At the HSE12s level, Zn2Ge3 (zinc germanide) [C2/m, #12] (at the lattice parameters of Mg2Ge3) shows a density of states within about 0.2 eV of the Fermi energy of 0.413 states/eV per atom.
According to RPA@PBEsol, Mo2Ru intermetallic [P-3m1, #164] (remark: doubtful: it includes the strain energy of another functional's geometry) has a heat of formation of 0.1 eV per atom.
According to MVS, CoPd3Sn4 intermetallic [P-3m1, #164] (at the lattice parameters of CoCu3Sn4) has a density of states within about 0.2 eV of the Fermi energy of 0.451 states/eV per atom.
At the r2SCAN0 level, PbSeTeZn [Cc, #9] (at the lattice parameters of CdZnSeTe) shows a calculated direct band gap of 2.213 eV.
According to EAM (force field), CoNiCu [P3m1] has a bulk modulus B_0 of 155 GPa.
At the DFT-PBEsol level, Co2Pt5Ni3Si5 (cobalt platinum nickel silicide) [R3m, #160] shows a calculated band gap E_g of 0.0 eV.
According to MACE-MPA-0 (machine-learned potential), TiTe3 (titanium telluride) [P4/mmm, #123] (at the lattice parameters of SnTe3) has a VRH shear modulus G of 11.64 GPa, a VRH Young's modulus of 30.79 GPa, a second-order elastic constant C11 of 39.60 GPa, a second-order elastic constant C12 of 29.12 GPa, a second-order elastic constant C13 of 11.92 GPa and a second-order elastic constant C33 of 76.28 GPa.
At the DFT (LDA) level, Mg2SnS4 (magnesium tin sulfide) [P-3m1, #164] shows an electron effective mass of 0.23 m_0.
According to DFT-PBEsol, FeCo2Ga intermetallic [Fm-3m, #225] (at a pressure of 1.5 GPa) has a net magnetic moment μ of 1.2 μB per atom. When FeCo2Ga (Fm-3m) at ambient pressure is measured, the saturation moment per atom is 1.292 μB.
According to MACE-MPA-0 (machine-learned potential), rutile O2V has a volume of 10 Å³ per atom. In experiments on it, the volume is 9.77 Å³/atom (diffraction).
According to evGW0@r2SCAN, Ge2SeTe [Pmn21, #31] (ε_biax = +2.4% in the (010) plane, all other strains zero) has a calculated direct band gap of 1.177 eV.
According to BEEF-vdW, Sb3Sc4Se [Cmmm, #65] has a heat of formation of -1.1 eV per atom.
According to DFT (r2SCAN), Mg3S2Se [R3m, #160] has a VRH shear modulus G of 19.66 GPa, a VRH Young's modulus of 52.80 GPa, a second-order elastic constant C11 of 84.87 GPa, a second-order elastic constant C12 of 46.02 GPa and a second-order elastic constant C13 of 38.18 GPa.
At the MACE-MPA-0 (machine-learned potential) level, HfNi6Ge6 [P6/mmm] (+1.5% biaxial strain in the (0001) plane) shows a strain energy of 5.276 meV per atom and a mean in-plane stress (negative in compression) of 3.957 GPa.
According to hybrid DFT (HSE06), Pd2In3 intermetallic [P63/mmc, #194] has a volume of 21 Å³ per atom.
At the hybrid DFT (HSE06) level, C2PbSiTi4 [P-6m2, #187] shows a calculated band gap E_g of 0.0 eV.
According to DFT-PBEsol, CdS (cadmium sulfide) [P63mc, #186] (remark: doubtful) has an ε_s of 10. Measurements on CdS (wurtzite, P63mc) find a static permittivity of 9.12 (one of two values listed).
At the r2SCAN+D3(BJ) level, WNbS4 [P-6m2] shows a volume of 19 Å³ per atom.
At the DFT-PBEsol level, MnFe2Al intermetallic [I4/mmm, #139] shows a maximum local spin moment of 2.121 μB.
According to PET-OMat-S (machine-learned potential), LuNiPd3In intermetallic [R3m, #160] has a heat of formation of -0.6 eV per atom.
According to DFT-PBEsol, NiAs-type SbTi has a volume of 21 Å³ per atom. Measurements on it find a volume of 22.91 Å³/atom (diffraction).
At the PET-OMAD-S (machine-learned potential) level, CaCu2Al intermetallic [P63/mmc, #194] shows a volume of 19 Å³ per atom.
According to r2SCAN-L, As4In5P [I4/mmm, #139] has a volume of 23 Å³ per atom.
According to DFT-PBE, B5C2Co4Nb3 [Cmcm, #63] has a volume of 9 Å³ per atom.